crystal & space group & theory & calculated energy band gap [eV] & experiment \\
\hline
NiWO4 & #13 & DFT-HSE06 & 4.09 & optical gap = 3.0 eV (from a Tauc plot that assumes an indirect gap, at room temperature, by optical absorption, on a platelet of compacted powder) \\